Calculated properties

formula; space group; system; theory; result; experiment
SmPd2Pb(10-10) slab; P6_3/mmc; -; r2SCAN; work function 3.87 eV; -
MAB phase Mn2AlB2; Cmmm; -; r2SCAN; "rigidity modulus 140 GPa; E-modulus 314 GPa"; shear modulus = 102 GPa (with 9 to 12 vol% of impurity phases, at 300 K, by resonant ultrasound spectroscopy, on a polycrystal), Young's modulus = 243 GPa (with 9 to 12 vol% of impurity phases, at 300 K, by resonant ultrasound spectroscopy, on a polycrystal)
Li2Nd2Si3; Cmcm; -; r2SCAN; ΔE_f -0.67 eV/atom; -
Hf2As; Pnnm; -; r2SCAN; compression modulus 143 GPa; -
KNaTlGaF6; P4_2/mmc; -; r2SCAN; V/N 14.3 Å3/atom; -
LiTlSe2; I-42d; (102) surface; r2SCAN; surface energy per unit area 0.38 J m⁻²; -
Li2Mg2Mo3O8(0 1 0) slab; Cm; -; PBEsol; surface energy per unit area 1.93 J m⁻²; -
Heusler Fe2MnSi; -; neutral iron-site vacancy; r2SCAN; ΔM_tot per vacancy 0.26 μB; -
Zr2TiGe6; Cmcm; -; r2SCAN; compression modulus 116 GPa; -
La3InO6; P2_1/c; -; r2SCAN; V/N 15.7 Å3/atom; -
Cu3Ga7Al4(NH3)4Se18(1 0 0) slab; C2; -; r2SCAN+rVV10; ionization potential (IP) 1.85 eV; -
beta-YF3(0 1 0) slab; -; -; band alignment in G0W0 (on r2SCAN's bands); "IP (G0W0, most stable surface) 12.06 eV; E_vac − E_CBM (G0W0, most stable face) -0.27 eV"; -